DFT results

Formula & Symmetry & System & experiment & Theory & Remark & Result \\
\hline
RhCuGa₂ & No. 93 & - & - & r²SCAN+rVV10 & - & formation energy -0.4 eV per atom \\
GaSb3O6(PO4)2 & R-3m & - & - & r²SCAN+rVV10 & - & bulk modulus 153 GPa \\
Er11Ni8Bi11 & C2 & - & - & r²SCAN+rVV10 & 4f levels left out & calculated band gap 0.0 eV \\
hR24-WB3 & R-3m & - & - & PBEsol & - & net magnetic moment 0.0 μB per atom \\
(110) NiGe₂O₆ surface & No. 136 & - & - & r²SCAN+rVV10 & - & semilocal ionisation energy 7.92 eV; semilocal electron affinity 7.54 eV \\
Sr₂InTaO₆ & No. 14 & - & band gap = 3.84 eV (powder, diffuse reflectance) & HSE06 & - & calculated band gap 5.9 eV \\
Sc3Ag2Zn2 & I4mm & - & - & r2SCAN & - & bulk modulus 88 GPa \\
Cs₃Ga₁₃As₁₀ & No. 200 & - & - & HSE06 & - & calculated band gap 0.2 eV \\
Ti3W2Si3 & P63/mcm & - & - & r2SCAN & - & shear modulus 90 GPa; Young's modulus 235 GPa \\
beryllia (BeO) & No. 223 & - & BeO (P63mc): volume = 6.90 Å³/atom (diffraction) & r2SCAN & - & volume 8 Å³ per atom \\
NaNb₉C₆Se₆ & No. 162 & - & - & r2SCAN & - & shear modulus 46 GPa; Young's modulus 115 GPa \\
MnFeCo₂ & No. 225 & - & - & r2SCAN & - & spin polarisation of the current, negative for the minority spin 71 %; lowest plasma frequency of any direction 3.22 eV; highest plasma frequency of any direction 3.22 eV; resistivity times mean free path 18.3 10⁻¹⁶ Ω m²; resistivity times mean free path, along the best axis 18.3 10⁻¹⁶ Ω m²; resistivity times mean free path, along the worst axis 18.3 10⁻¹⁶ Ω m² \\
RhSnF₇ & No. 20 & - & - & r2SCAN & - & density 5.23 g/cm³; energy above competing phases 27 meV/atom; cohesive energy 3.89 eV/atom \\
La₂Rh₂Au & No. 65 & - & - & r2SCAN & - & density 9.73 g/cm³; energy above competing phases 8 meV/atom; cohesive energy 5.23 eV/atom; states at Fermi level 0.55 per eV per atom \\
K₄Ba₄Bi₄HfSn₃O₂₄ & No. 121 & - & - & r2SCAN & - & bulk modulus 139 GPa \\
PdTe₃ & No. 186 & - & - & r²SCAN+rVV10 & - & shear modulus 12 GPa; Young's modulus 33 GPa \\
silver tantalate (AgTaO₃) & No. 12 & (001) face, slab: large & - & the study of adsorption in HSE06+D4 (starting from r²SCAN's structures) & - & adsorption energy of CO by HSE06+D4 -0.94 eV \\
Mo4GaB4 & P-4m2 & - & - & r2SCAN & - & density 8.55 g/cm³; energy above competing phases 24 meV/atom; cohesive energy 6.02 eV/atom; states at Fermi level 0.30 per eV per atom \\
Hg₂Mo₃I₈ & No. 2 & - & - & vdW-DF3-opt2 & - & volume 34 Å³ per atom \\
Sc₉Hf₈Co₁₅ & No. 225 & - & - & r2SCAN & - & largest atomic moment 1.29 μB; magnetisation 0.21 T; size of the spin polarisation at Fermi level 69 %; lead of parallel spins over the best other order 48 meV per magnetic atom \\
(103) NbPd₂ surface & No. 139 & - & - & r2SCAN & - & surface energy 2.3 J/m² \\
ScHf₂Ge₄VSe₁₂ & No. 5 & - & - & r²SCAN+rVV10 & - & net magnetic moment 0.0 μB per atom \\
Sc₅Hf₄N₆ & No. 166 & - & - & r2SCAN & - & formation energy -1.7 eV per atom \\
Cs₃InO₃ & No. 12 & - & - & r2SCAN & - & formation energy -1.5 eV per atom \\
gallium antimonate (GaSbO₄) & No. 109 & - & - & r2SCAN & - & volume 11 Å³ per atom \\
Er6Ni5Si5I & P-6m2 & - & - & r2SCAN & 4f moments left out & net magnetic moment 0.0 μB per atom \\
Co₃Cu₂Si & No. 11 & - & - & r2SCAN & - & formation energy -0.1 eV per atom \\
In2WO6 & P321 & - & - & r2SCAN & - & density 7.66 g/cm³; energy above competing phases 4 meV/atom; cohesive energy 5.36 eV/atom \\
MnGaN₂ & No. 115 & - & - & r2SCAN & - & net magnetic moment 1.0 μB per atom \\
LiSr₂BiSe & No. 11 & - & - & DD-r²SCANH with spin-orbit coupling & - & excess of the least direct gap over the band gap by DD-r2SCANH 0.00 eV \\
Ni₇IrAs₇TeSe₈ & No. 1 & - & - & OFR2 & - & density 7.75 g/cm³; states at Fermi level 0.56 per eV per atom \\
zinc metaborate (ZnB₂O₄) & No. 148 & - & - & r2SCAN & - & shear modulus 102 GPa; Young's modulus 268 GPa \\